We ran PET-OMAD-S+D3(BJ) (machine-learned potential) on CdK<sub>2</sub>GeS<sub>4</sub> (space group #5) and found that its formation enthalpy is -0.96 eV per atom.

When TiMgN<sub>2</sub> (space group #141) is calculated with DFT-PBEsol, the formation enthalpy is -1.42 eV per atom.

We ran rVV10 on LiNCO (space group #63) and found that its formation enthalpy is -0.38 eV per atom.

We ran SevenNet-0 (machine-learned potential) on Ga<sub>7</sub>PSb<sub>6</sub> (space group #119) and found that its formation enthalpy is -0.15 eV per atom.

When Ta<sub>3</sub>Hf<sub>2</sub>N<sub>4</sub> (space group #164) is calculated with vdW-DF-cx (remark: doubtful: it includes the strain energy of another functional's geometry), the formation enthalpy is -1.63 eV per atom.

We ran DFT (LDA) on Ag<sub>3</sub>Pd (space group #221) and found that its formation enthalpy is -0.05 eV per atom.

We ran DFT-r2SCAN on W<sub>2</sub>Y<sub>2</sub>O<sub>9</sub> (space group #2) (remark: doubtful: it includes the strain energy of another functional's geometry) and found that its formation enthalpy is -3.00 eV per atom.

When Ni<sub>4</sub>YSi (space group #65) is calculated with DFT-PBEsol, the formation enthalpy is -0.64 eV per atom.

We ran DFT-HSE06 on Al<sub>2</sub>GaIn<sub>3</sub>Sb<sub>6</sub> (space group #25) and found that its formation enthalpy is -0.24 eV per atom.

We ran SevenNet-l3i5 (machine-learned potential) on VAu4 (space group C2/m) and found that its formation enthalpy is 0.01 eV per atom.

When full-Heusler GaCo<sub>2</sub>Fe is calculated with DFT-r2SCAN, the formation enthalpy is -0.27 eV per atom. Experiment gives it a formation enthalpy of -103 kJ/mol (give or take 0.027, at 298 K, by direct synthesis calorimetry).

We ran MS0 on Zn<sub>3</sub>Mg<sub>3</sub>S<sub>4</sub>Te<sub>2</sub> (space group #156) and found that its formation enthalpy is -0.90 eV per atom.

We ran DFT-r2SCAN on MgIr<sub>3</sub>V<sub>2</sub> (space group #123) and found that its formation enthalpy is -0.53 eV per atom.

When ZnRbK<sub>3</sub>As<sub>2</sub> (space group #160) is calculated with WC (remark: doubtful: it includes the strain energy of another functional's geometry), the formation enthalpy is -0.42 eV per atom.

When Pt<sub>2</sub>MgSi<sub>2</sub> (space group #12) is calculated with MACE-MPA-0 (machine-learned potential), the formation enthalpy is -0.70 eV per atom.

When SnZn<sub>2</sub>Ag<sub>4</sub>GeS<sub>8</sub> (space group #1) is calculated with DFT-r2SCAN, the formation enthalpy is -0.51 eV per atom.